CsSbF6 (R-3) / DFT-HSE06 / calculated least direct gap: 7.92 eV
ScPdAs (F-43m) / DFT-HSE06 / calculated least direct gap: 1.12 eV
CsNa(ClO4)2 (R3m) / DFT-HSE06 / calculated least direct gap: 7.48 eV / density: 2.79 g/cm³ / energy above competing phases: 94 meV/atom
ZnF2 (P3121) / DFT-PBE / calculated least direct gap: 4.08 eV [experiment: ZnF2 (P42/mnm): band gap 7.0 eV]
Sr3MnSnO7 (I4mm) / r2SCAN+U / calculated least direct gap: 0.72 eV
KTm(SO4)2 (C2/m) / DFT-HSE06 (remark: 4f levels left out) / calculated least direct gap: 7.79 eV
Mn2TiO4 (Imma) / r2SCAN+U / calculated least direct gap: 0.94 eV
Li6PN (R-3m) / DFT-HSE06 / calculated least direct gap: 2.06 eV
NiMnS2 (Pmc21) / DFT-HSE06 / calculated least direct gap: 1.06 eV
K3AgO (Pm-3m) / DFT-HSE06 / calculated least direct gap: 1.48 eV
AuGaTe2 (I-42d) / DFT-HSE06 / calculated least direct gap: 0.20 eV
Ruddlesden-Popper Sr2SnO4 (I4/mmm) / r2SCANh / calculated least direct gap: 4.89 eV / calculated band gap with spin-orbit coupling: 4.51 eV / density: 5.77 g/cm³ / energy above competing phases: 6 meV/atom [experiment: Sr2SnO4 (Cmce): optical gap 4.6 eV (roughly, at an unstated temperature, by optical absorption)]
BaFe2S3 (Amm2) / DFT-r2SCAN / calculated least direct gap: 1.11 eV
K2NiO2 (Immm) / DFT-HSE06 / calculated least direct gap: 4.01 eV
KNaS2O7 (P1) / DFT-HSE06 / calculated least direct gap: 7.28 eV
NaGaSn2 (C2221) / DFT-r2SCAN / calculated least direct gap: 0.74 eV
Rb2AlCrF6 (Fm-3m) / r2SCAN+U / calculated least direct gap: 0.44 eV
Tl2PtCl4 (P4/mmm) / DFT-r2SCAN / calculated least direct gap: 2.17 eV
Ba2MnNbO6 (I4/mmm) / DFT-PBE / calculated least direct gap: 0.87 eV
AgInW2O8 (P2/c) / DFT-HSE06 / calculated least direct gap: 3.92 eV / calculated band gap with spin-orbit coupling: 3.77 eV / density: 7.79 g/cm³ / energy above competing phases: 7 meV/atom [experiment: AgInW2O8 (P2/c): band gap 3.12 eV (nanostructure, UV-vis diffuse reflectance)]
RbInCrF4 (Cm) / DFT-r2SCAN / calculated least direct gap: 1.82 eV
CdZn(SeCN)4 (I-4) / DFT-HSE06 / calculated least direct gap: 4.45 eV
LiCu3HfS4 (P-43m) / DFT-HSE06 / calculated least direct gap: 3.29 eV
Sm3Fe4ThO12 (P1) / DFT-HSE06 (remark: 4f levels left out) / calculated least direct gap: 1.90 eV